{"compound": "monoclinic C12N2Br2F8", "space_group": "P21/c", "method": "r2SCAN+D4", "shear modulus [GPa]": 5, "elastic modulus (E) [GPa]": 14}
{"compound": "triclinic Bi2S6O21", "space_group": "P-1", "method": "GW (G0W0 from r2SCAN)", "calculated band-gap energy [eV]": 7.4}
{"compound": "monoclinic Ga2Te3(010) surface", "space_group": "Cc", "method": "r2SCAN+rVV10", "surface energy [J/m2]": 0.4}
{"compound": "YMg4Pd15", "space_group": "P4/mmm", "method": "r²SCAN", "ρ [g cm⁻³]": 9.48, "formation energy with respect to competing phases [meV per atom]": 14, "cohesive energy [eV per atom]": 4.16, "DOS(EF) [per eV per atom]": 0.86}
{"compound": "rhombohedral Al6Ge5", "space_group": "R-3c", "method": "r2SCAN+rVV10", "shear modulus [GPa]": 50, "elastic modulus (E) [GPa]": 123}
{"compound": "antifluorite Li2Te", "method": "r2SCAN+rVV10", "average volume per atom [Å³ per atom]": 23, "experiment": "volume = 22.93 Å³/atom (diffraction)"}
{"compound": "monoclinic Ca3AlN3", "space_group": "P21/c", "method": "HSE", "calculated minimum direct energy gap [eV]": 3.77}
{"compound": "tetragonal Ga2GeSe", "space_group": "I-42d", "method": "HSE", "calculated minimum direct energy gap [eV]": 1.20}